Compound & Symmetry & System & Theory & Remark & Result & measured \\
\hline
TaNbCN & R3m & - & DFT-r2SCAN & - & density of states within about 0.2 eV of the Fermi level 0.269 states/eV per atom; mean Fermi velocity 8.371 10⁵ m/s & - \\
Zn₂SSe & P4/mmm & - & rSCAN & - & density of states within about 0.2 eV of the Fermi level 0.111 states/eV per atom & - \\
brownmillerite Sr₂In₂O₅ & Ima2 & uniaxially strained by +0.8% along [100] & DFT-PBE & - & energy relative to the unstrained cell 0.308 meV/atom; uniaxial stress, positive in tension 0.765 GPa & - \\
KSc₂AgS₄ (potassium scandium silver sulfide) & P2/m & - & DFT-PBE & doubtful: it includes the strain energy of another functional's geometry & formation energy -1.52 eV/atom & - \\
PbSrTi₂O₆ (lead strontium titanium oxide) & P4mm & uniaxially strained by +1.5% along [110] & PET-OMAD-S+D3(BJ) (machine-learned potential) & - & energy relative to the unstrained cell 2.119 meV/atom; uniaxial stress, positive in tension 3.820 GPa & - \\
ScGaTa₂O₈ (scandium gallium tantalum oxide) & Imm2 & external pressure of 10 GPa & DFT-PBE & - & theoretical band gap 2.50 eV & - \\
CoPtPAs & Pmm2 & constrained to the CoNiPAs lattice & DFT-r2SCAN & - & mean distance to the nearest neighbour 2.274 Å; mean distance from the Pt site to its 8 nearest neighbours 2.456 Å & - \\
W₄S₅Se₃ & Cm & Cm chemical order, 40% hetero-pairs & GFN1-xTB (tight binding) & - & volume 17.6 Å³/atom & - \\
In3GaN4 & Cm & Cm order with 46% unlike pairs & SevenNet-0 (machine-learned potential) & - & energy relative to the Cm order with 42% unlike pairs -10.75 meV/atom & - \\
CoAgSi₂ (cobalt silver silicide) & Pmn2₁ & - & DFT-PBEsol & - & density of states within about 0.2 eV of the Fermi level 0.399 states/eV per atom & - \\
RbBe₂BO₃F₂ & R32 & constrained to the KBe₂BO₃F₂ lattice & DFT-PBE & - & static dielectric constant 4.9 & - \\
PbSiC₂ & P3m1 & -0.5% isotropic strain within the (101̄0) plane & PW91 & - & volume 14.5 Å³/atom & - \\
Mg₂CdZnO₄ (magnesium cadmium zinc oxide) & P4/mmm & external pressure of 3 GPa & DFT-PBEsol & without LO-TO splitting & highest zone-center phonon frequency 579 cm-1 & - \\
IrCoAl4 & Cmmm & +1.5% uniaxial strain along [100] & AM05 & - & theoretical band gap 0.00 eV & - \\
HfTa₃O₈ (hafnium tantalum oxide) & Immm & - & SevenNet-l3i5 (machine-learned potential) & - & shear modulus (Hill average) 70.08 GPa; Young's modulus (Hill average) 192.0 GPa & - \\
InCuO & Cmme & - & DFT (LDA) & - & density of states within about 0.4 eV of the Fermi level 0.173 states/eV per atom & - \\
Sn3As2 & Pn-3m & - & DFT-PBE & - & density of states within about 0.2 eV of the Fermi level 0.327 states/eV per atom & - \\
Sr₄Cl₅F₃ & P4̄3m & - & PET-MAD-S 1.6 (machine-learned potential) & - & volume 24.3 Å³/atom & - \\
Mg₂LiIr₃In₂ intermetallic & P4̄m2 & - & MACE-MPA-0 (machine-learned potential) & without LO-TO splitting & highest zone-center phonon frequency 353 cm-1 & - \\
GaAl₃PSbAs₂ & Amm2 & +3.6% isotropic strain within the (001) plane & DFT-PBE & - & lattice constant a 4.246 Å; lattice constant b 8.507 Å; lattice constant c 11.18 Å; density 3.729 g/cm³; mean distance to the nearest neighbour 2.495 Å; shortest distance from Al to its first shell of neighbours 2.445 Å & - \\
tetra-auricupride (AuCu) & - & +0.5% isotropic strain within the (001) plane & PET-OMat-S (machine-learned potential) & doubtful: it relaxed to a cell whose proportions differ from the given one's by over 8% & volume 14.9 Å³/atom & unstrained AuCu (P4/mmm): volume 14.39 Å³/atom (diffraction) \\
Mg₂SnGeO₆ & R3 & - & MACE-MPA-0+D3(BJ) (machine-learned potential) & without LO-TO splitting & highest zone-center phonon frequency 696 cm-1 & - \\
Eu5Zn5In & P-6m2 & - & PBE+U & - & largest spin moment on one atom 6.780 μB & - \\
SrHfO3 & P4/mbm & -1.5% uniaxial strain along [110] & GLLB-SC & - & theoretical smallest direct gap 6.869 eV & SrHfO3 (Pnma): band gap 6.1 eV (film, spectroscopic ellipsometry) \\
4H-ZnS & - & +3% biaxial (0001) strain at constant perpendicular cell length & Stillinger-Weber (force field) & - & energy relative to the unstrained cell 17.13 meV/atom; mean in-plane stress, positive in tension 4.568 GPa & - \\
Y₂Sc₅GaN₈ (yttrium scandium gallium nitride) & P4/mmm & - & DFT-PBEsol & - & lowest optical phonon at the zone centre (negative if imaginary) -142.5 cm⁻¹ & - \\
W₂MoO₉ (tungsten molybdenum oxide) & Cmmm & +0.8% isotropic strain within the (001) plane & DFT-PBEsol & - & longest distance from Mo to its first shell of neighbours 1.910 Å; strain normal to the (001) plane -0.089 % & - \\
TiO₂ (titanium oxide) & Fd3̄m & - & DFT-PBEsol & - & volume 24.2 Å³/atom & TiO2 (P42/mnm): volume 10.38 Å³/atom (diffraction) \\
IrNiCuAl₃ intermetallic & Cmcm & - & DFT-r2SCAN & - & volume 13.1 Å³/atom & - \\
Cu2TlSe2O10 & C2/m & +3% biaxial strain in the (001) plane & SevenNet-0 (machine-learned potential) & doubtful: it relaxed to a cell whose proportions differ from the given one's by over 8% & volume 17.2 Å³/atom & - \\
Heusler Ni₂CuSn & - & - & rSCAN & - & formation energy -0.12 eV/atom & - \\
Bi₅SbTe₉ & - & free-standing 2D crystal, in-plane ε_xx = ε_yy = -0.5% & r²SCAN+rVV10 & - & hole mass (harmonic mean over directions) 1.024 m_e & - \\